Simulation summary

[HSE06] YZrTiNi9 in R3m, -2% biaxial strain in the (0001) plane: volume = 12.7 Å³ per atom
[PBEsol+D3(BJ)] PbH3Br in Cmc21: volume = 16.9 Å³ per atom
[PBEsol] tetragonal Sc4AsO4 in I4/m, No. 87: volume = 13.2 Å³ per atom
[r2SCAN] monoclinic Sr2MgNbO6 in C2/m, No. 12, +3% isotropic strain within the (001) plane: volume = 13.3 Å³ per atom
[r2SCAN] cubic CsMnO2 in Fd-3m, No. 227: volume = 19.7 Å³ per atom
[PBEsol] monoclinic Ni2GaS3 in Cm, No. 8, Cm-type ordering: volume = 16.0 Å³ per atom
[PET-OMat-S (machine-learned potential)] L12 PdCu3 in Pm-3m, No. 221, uniaxially strained by -1.5% along [110]: volume = 12.7 Å³ per atom; vs expt.: unstrained PdCu3 (Pm-3m): volume 12.56 Å³/atom (diffraction)
[HSE06] CsAlTe2 in Immm, at 8 GPa: volume = 30.9 Å³ per atom
[rVV10] monoclinic C2Br3N in P2_1/c, No. 14, 1.5 GPa: volume = 22.5 Å³ per atom
[r2SCAN+D3(BJ)] monoclinic C8H20Cl4Se2Sn in P2_1/c, No. 14, 0.5 GPa: volume = 11.2 Å³ per atom; vs expt.: C8H20Cl4Se2Sn (P21/c) at ambient pressure: volume 11.92 Å³/atom (120 K, diffraction)
[r2SCAN] tetragonal YNbGe in I4/mmm, No. 139: volume = 21.1 Å³ per atom
[HSE06] chalcopyrite ZnSiP2, -0.8% isotropic strain within the (110) plane: volume = 18.9 Å³ per atom